DFT results

cubic YSi3 (No. 221)
functional: r2SCAN meta-GGA
mean atomic volume: 17.7 Å³ per atom

3R-silver indium oxide
functional: DFT-LDA
mean atomic volume: 14.4 Å³ per atom
experiment: volume 14.63 Å³/atom (diffraction)

Ta5W3N6 (C2/m)
functional: HSE12+SOC
mean atomic volume: 11.2 Å³ per atom

orthorhombic Al5Cu6W (No. 65)
functional: HSE06 hybrid DFT
mean atomic volume: 13.5 Å³ per atom

tetragonal Au5Co (No. 123)
functional: MACE-MPA-0 (machine-learned potential)
mean atomic volume: 17.0 Å³ per atom

rhombohedral ordered In0.5Ga0.5P0.25Sb0.75 (No. 166)
functional: optPBE-vdW
mean atomic volume: 25.3 Å³ per atom

InGa3P4 (P3m1)
functional: PET-MAD-S 1.6 (machine-learned potential)
mean atomic volume: 21.6 Å³ per atom

monoclinic Ge3STe2 (No. 8)
functional: N12
mean atomic volume: 25.0 Å³ per atom

tetragonal U2N2Te (No. 139)
functional: DFT (PBEsol)
mean atomic volume: 18.1 Å³ per atom
experiment: volume 19.80 Å³/atom (diffraction)

monoclinic Be2F3I (No. 8), uniaxial [010] strain of +1.5%
functional: PET-OMAD-S+D3(BJ) (machine-learned potential)
mean atomic volume: 18.5 Å³ per atom

monoclinic C3H9ClSi (No. 11), 4 GPa
functional: rVV10
mean atomic volume: 8.7 Å³ per atom

FeAg2CuO4 (P2/m)
functional: MACE-MPA-0 (machine-learned potential)
mean atomic volume: 12.6 Å³ per atom

rhombohedral Cu3Ag2 (No. 166)
functional: r²SCAN+rVV10
mean atomic volume: 13.8 Å³ per atom

Fe7Pb (I4/mmm)
functional: EAM (force field)
mean atomic volume: 13.8 Å³ per atom

LiMgPdSn (F-43m)
functional: r2SCAN meta-GGA
mean atomic volume: 16.8 Å³ per atom
experiment: volume 16.54 Å³/atom (diffraction)

Ta2GaC MAX phase (P63/mmc), +2% biaxial strain in the (0001) plane
functional: r2SCAN meta-GGA
mean atomic volume: 14.5 Å³ per atom

tetragonal PdBaSiGe2 (No. 107), +0.75% equibiaxial strain in (001)
functional: PET-OMAD-S (machine-learned potential)
mean atomic volume: 20.7 Å³ per atom

Ru2CoSi (F-43m)
functional: HSEsol
mean atomic volume: 12.7 Å³ per atom

tetragonal In2LiAgTe4 (No. 82)
functional: r2SCAN meta-GGA
mean atomic volume: 33.7 Å³ per atom

trigonal ordered Rb0.5K0.5PbBi (No. 156)
functional: r2SCAN meta-GGA
mean atomic volume: 41.4 Å³ per atom

tetragonal Al2YLa (No. 123)
functional: MS0
mean atomic volume: 25.0 Å³ per atom

anti-La2O3-type trimagnesium dinitride
functional: PET-OMat-S (machine-learned potential)
mean atomic volume: 11.8 Å³ per atom

tetragonal GaZnCuIr (No. 119), +2.4% equibiaxial strain in (001)
functional: PET-OMat-S (machine-learned potential)
mean atomic volume: 13.9 Å³ per atom

orthorhombic Zn2CuAu (No. 59), -0.8% equibiaxial strain in (001)
functional: DFT (PBEsol)
mean atomic volume: 13.8 Å³ per atom
experiment: unstrained Zn2CuAu (Fm-3m): volume 14.38 Å³/atom (diffraction)

wurtzite CdO (P63mc), started as wurtzite
functional: DFT-LDA
mean atomic volume: 15.4 Å³ per atom
experiment: CdO (Fm-3m): volume 12.95 Å³/atom (diffraction)

cubic ordered Sc0.75In0.25N (No. 221), -1% equibiaxial strain in (001)
functional: DFT (PBEsol)
mean atomic volume: 11.4 Å³ per atom

monoclinic C2I4O2Pt2 (No. 15)
functional: rVV10
mean atomic volume: 28.3 Å³ per atom

tetragonal Ga2HgRhSr (No. 123)
functional: DFT (PBEsol)
mean atomic volume: 23.4 Å³ per atom

trigonal ZnSr3Sb2O9 (No. 164)
functional: PET-OMat-S (machine-learned potential)
mean atomic volume: 13.3 Å³ per atom

orthorhombic RhTa5 (No. 65)
functional: HSE06 hybrid DFT
mean atomic volume: 17.2 Å³ per atom

monoclinic Al7Co2Nb2Ta (No. 8), uniaxial [010] strain of +0.75%
functional: DFT (PBEsol)
mean atomic volume: 14.8 Å³ per atom

Cu2C3S3 (P-1)
functional: r2SCAN meta-GGA
mean atomic volume: 14.8 Å³ per atom